Calculated properties

## MoSi2-type Cr2Al, Zn_Cr, 1 of 18 replaced
vdW-DF3-opt2 results
density of states within about 0.4 eV of the Fermi level: 0.750 states/eV per atom

## ScGaAlN3 [P63mc], neutral Sc_Ga, simulation box of 36 atoms
DFT-LDA results
calculated widest gap near the Fermi level: 2.951 eV
calculated gap between filled and empty levels: 2.951 eV

## Hf3PtS8, neutral V_Hf (site 1 of 2) in a sheet, simulation box of 36 atoms
HISS results
remark: doubtful
net spin moment of the cell: 4 μB

## Sr4Ir4Ga2SiGe [I4mm]
r2SCAN meta-GGA results
formation energy: -0.69 eV/atom

## MgZnGaAl2 [I4mm], Pb_Mg, 1 of 5 replaced
mBEEF results
remark: doubtful: it includes the strain energy of another functional's geometry
substitution energy: 0.77 eV

## Ba3Ru2O7 [I4/mmm]
MACE-MPA-0 (machine-learned potential) results
elastic constant C44: 47.27 GPa
Poisson's ratio (Hill average): 0.316

## chalcopyrite AgInSe2 [I-42d], Na substituting for In, 1 in 8
PET-OMat-S (machine-learned potential) results
substitution energy: 0.91 eV

## Y2PtAl [P4/mmm], (110)-oriented surface, film 7.5 angstroms in thickness
HSE06 hybrid DFT results
work function: 3.61 eV

## CoNiAs [F-43m], (110) surface, 7.6 Å film
WC results
density of states within about 0.2 eV of the Fermi level: 0.921 states/eV per atom

## Ba2Pt3AgSn4 [P-4m2], Zn_Sn (site 1 of 3), 1 of 16 replaced
DFT (PBEsol) results
density of states within about 0.4 eV of the Fermi level: 0.516 states/eV per atom

## MgPb3S4 [R-3m], (11-20) surface, 10.1 Å film
r2SCAN meta-GGA results
surface energy: 0.46 J/m2

## CaInGaF6 [P312], neutral Li_i, simulation box of 27 atoms
r2SCAN meta-GGA results
net spin moment of the cell: 1 μB
largest spin moment on one atom: 0.127 μB

## V3Cr2Al2 [R-3m], neutral v_Cr, simulation box of 28 atoms
DFT (PBEsol) results
mean outward shift of the defect site's first shell of neighbours: -0.057 Å
largest shift of a host atom: 0.229 Å

## SrAuZnSi2 [I-4m2]
r2SCAN meta-GGA results
volume: 19.3 Å³/atom

## Pd2O3 (dipalladium trioxide) [Cmmm], neutral V_Pd (site 2 of 3), simulation box of 30 atoms
SG4 results
density of states within about 0.4 eV of the Fermi level: 0.485 states/eV per atom

## Sc2HfZn6 [P6/mmm], (10-10)-oriented surface, film 19.3 angstroms in thickness
r2SCAN meta-GGA results
work function: 4.21 eV

## Cu2HgGeS2Se2 [Fmm2]
DFT (PBEsol) results
remark: without LO-TO splitting
highest zone-center phonon: 331 cm-1

## Ca2LaCu4Si4 [C2/m], Ag_Cu (3-fold site), 1 of 12 replaced
MS-PBEl results
remark: doubtful: it includes the strain energy of another functional's geometry
substitution energy: 0.15 eV

## Zr2Sn3S7Se3 [Cm]
TM results
hole mass (harmonic mean over directions): 0.714 m_e

## CuInTe2 (copper indium ditelluride) [Pmn21]
PET-OMat-S+D3(BJ) (machine-learned potential) results
volume: 29.8 Å³/atom
expt.: CuInTe2 (I-42d): volume 29.33 Å³/atom (diffraction)

## Ti3Ga [Pmmn], (001)-oriented surface, film 10.2 angstroms in thickness
HISS results
remark: doubtful: it includes the strain energy of another functional's geometry
surface energy: 2.16 J/m2

## Hf3RuCu2 [P4/mmm], neutral Hf vacancy (next to 8 Cu), 24-atom cell
r2SCAN meta-GGA results
density of states within about 0.4 eV of the Fermi level: 0.702 states/eV per atom

## Ti2SnO6 [P-31m], (10-11)-oriented surface, film 12.4 angstroms in thickness
DFT-LDA results
ionization potential: 7.66 eV

## TiTaC2 [I41/amd], N_C, 1 of 16 replaced
SevenNet-0 (machine-learned potential) results
substitution energy: -1.38 eV

## Y4Pd3Cu [Pmm2], neutral V_Y (next to 2 Cu and 5 Pd), 32-atom simulation cell, with respect to the elemental phases
HSE06 hybrid DFT results
remark: doubtful: it includes the strain energy of another functional's geometry
formation energy: 3.01 eV

## KNa2P [Pmmn], (010) surface, 9.6 Å film
r2SCAN meta-GGA results
ionization potential: 2.64 eV

## Pd2Ge [P31m], In_Ge (site 1 of 2), 1 of 9 replaced
PET-OMat-S (machine-learned potential) results
substitution energy: 0.75 eV

## Mg2LaInSi [I4mm]
DFT (PBEsol) results
density of states within about 0.4 eV of the Fermi level: 0.495 states/eV per atom

## elpasolite-type K2LiFeF6 [Fm-3m], O_F, 1 of 24 replaced
PBEsol+U results
net spin moment of the cell: 19 μB
largest spin moment on one atom: 4.268 μB

## Ta2Co2AlSb [I-42d]
SevenNet-l3i5 (machine-learned potential) results
elastic constant C44: 36.64 GPa
Poisson's ratio (Hill average): 0.362
longitudinal speed of sound in a polycrystal: 4.567 km/s
transverse speed of sound in a polycrystal: 2.126 km/s
elastic Debye temperature: 277.0 K

## Ra2CaPtO6 [Fm-3m], neutral Ra-on-Ca antisite, 40-atom cell, from the pure elements
HSE06 hybrid DFT results
remark: doubtful: it includes the strain energy of another functional's geometry
formation energy: 3.51 eV

## Pd4As [P-421c], (101) surface, 7.6 Å film
r2SCAN meta-GGA results
density of states within about 0.2 eV of the Fermi level: 0.552 states/eV per atom